MgZnSi2P4 (Pc) / HSE06 / calculated minimum direct band gap: 2.38 eV
GdCoSi<sub>2</sub> (Cmcm) / PBE / calculated band gap E<sub>g</sub>: 0.00 eV
β-NaS (P63/mmc) / HSE06 / calculated band gap E<sub>g</sub>: 2.37 eV
Cs2VF6 (P63mc) / r2SCAN+rVV10 (remark: the magnetic order is undecided) / maximum local moment m<sub>max</sub>: 0.77 μB / magnetization: 0.07 T / E(lowest non-FM order) − E(FM): 0.0 meV per magnetic atom
MnOs<sub>2</sub>B<sub>2</sub> (P4/mbm) / r²SCAN / atomic volume: 10.6 Å3/atom
Ca2BC2N2(CN) (P1) / r²SCAN / density ρ: 2.00 g/cm³ / energy above the convex hull of competing phases: 516 meV/atom / E<sub>coh</sub> per atom: 5.68 eV atom⁻¹
LuCrO<sub>3</sub> (Pnma) / PBE / magnetic moment: 0.00 μ_B/atom
CoPa2O6 (P-3m1) / r2SCAN+U / ΔE<sub>f</sub>: -3.30 eV atom⁻¹
Li<sub>2</sub>TiSiO<sub>5</sub> (P4/nmm) / PBEsol / density ρ: 3.11 g/cm³
Rb<sub>2</sub>AgTaSe<sub>4</sub> (C2) / r²SCAN / density ρ: 4.77 g/cm³ / energy above the convex hull of competing phases: 21 meV/atom / E<sub>coh</sub> per atom: 3.89 eV atom⁻¹
RaLu<sub>2</sub>O<sub>4</sub> (Cmcm) / r²SCAN / magnetic moment: 0.00 μ_B/atom
Cd(NH<sub>3</sub>)I<sub>2</sub> (Cm) / HSE06 / calculated minimum direct band gap: 3.19 eV
Li<sub>2</sub>NiMnO<sub>4</sub> (Imma) / r2SCAN+U / calculated band gap E<sub>g</sub>: 0.88 eV
FeNiSi (Pnma) / r²SCAN / ΔE<sub>f</sub>: -0.35 eV atom⁻¹
CsTlO<sub>2</sub> (R-3m) / r2SCANh / magnetic moment: 0.00 μ_B/atom
Heusler LuNi2Sn (Fm-3m) / r²SCAN / atomic volume: 15.9 Å3/atom; vs expt.: volume 15.97 Å³/atom (diffraction)
PbSiAs<sub>2</sub> (I-42d) / r2SCAN+rVV10 / ΔE<sub>f</sub>: -0.01 eV atom⁻¹
IrSeI (C2/m) / r2SCAN+rVV10 / magnetic moment: 0.00 μ_B/atom
RbSbO3 (Pm-3m) / r2SCANh / atomic volume: 12.8 Å3/atom
beta-Ag<sub>2</sub>Te (P2<sub>1</sub>/c) / PBE / density ρ: 8.10 g/cm³ / energy above the convex hull of competing phases: -28 meV/atom / E<sub>coh</sub> per atom: 2.55 eV atom⁻¹ / DOS at E<sub>F</sub>: 0.04 per eV per atom; vs expt.: density 8.405 g/cm³ (hessite, III, monoclinic, 298 K, X-ray density), cohesive energy 2.82 eV per atom (heats of formation)
ZnCrF<sub>6</sub> (R-3) / HSE06 / calculated band gap E<sub>g</sub>: 3.09 eV
RbIn<sub>2</sub>Cl<sub>2</sub>F<sub>5</sub> (I4/mmm) / r²SCAN / density ρ: 3.82 g/cm³ / energy above the convex hull of competing phases: 76 meV/atom / E<sub>coh</sub> per atom: 3.71 eV atom⁻¹
Cs<sub>2</sub>HgPdF<sub>6</sub> (Fm-3m) / r²SCAN / magnetic moment: 0.00 μ_B/atom
AsTeCl (P6<sub>3</sub>mc) / r2SCAN+D4 / calculated difference between the minimum direct gap and the fundamental band gap of the freestanding monolayer: 0.32 eV / isolated-layer ionization energy IE (work function if metallic): 6.39 eV / vacuum potential step across an isolated monolayer: 1.76 eV / calculated bandgap difference ΔE<sub>g</sub> (isolated layer minus bulk crystal): 0.65 eV / total magnetic moment per area of an isolated single layer: 0 μB per nm²